Calculated properties

Cu3Ti2 [C2/m, No. 12], at the lattice parameters of Ti2Pd3 by r2SCAN -> lowest optical phonon at the zone centre (negative if imaginary) 96.75 cm⁻¹
ordered Al3Mo0.5W0.5Co2 [I4/mmm, No. 139] by BEEF-vdW (remark: doubtful) -> energy of formation -0.39 eV/atom
AlCsSe3 [Cc, No. 9], (001) in-plane biaxial strain of +0.8% by B3LYP -> lowest optical phonon at the zone centre (negative if imaginary) 17.30 cm⁻¹
silicon dioxide (SiO2) [Ibam, No. 72] by PBEsol -> energy of formation -2.85 eV/atom; vs experiment: SiO2 (phase not stated): formation enthalpy -911 kJ/mol, or -3.15 eV/atom
AuNi2ZnN [P4/mmm, No. 123], at the lattice parameters of MgNi2AuN by PBEsol+DMFT -> largest lasting moment of a d shell in the paramagnet 0.101 μB, largest instantaneous moment of a d shell 1.034 μB, mass enhancement of the quasiparticles 1.424
L12 Pt3Cr by PBEsol -> volume 14.4 Å³/atom; vs experiment: volume 14.52 Å³/atom (diffraction)
CuRu2Y3 [P4/mmm, No. 123] by r2SCAN -> energy of formation -0.34 eV/atom
Pd2Mo3V3 [R32, No. 155] by PBEsol -> energy of formation -0.06 eV/atom
CdHg2Te3 [I-4m2] by PBEsol -> energy of formation -0.22 eV/atom
CsCl-type rhodium aluminide, uniaxial strain ε = -2% along [110] by vdW-DF-cx (remark: without LO-TO splitting) -> top optical phonon 308 cm-1
Au2V3Nb [P-1, No. 2] by SevenNet-l3i5 (machine-learned potential) -> bulk modulus 169 GPa
AlSiO3 [P-31m, No. 162] by PBEsol -> hole mass (harmonic mean over directions) 0.815 m_e, shear modulus (Hill average) 89.01 GPa, Young's modulus (Hill average) 224.5 GPa, elastic constant C11 358.0 GPa, elastic constant C12 95.82 GPa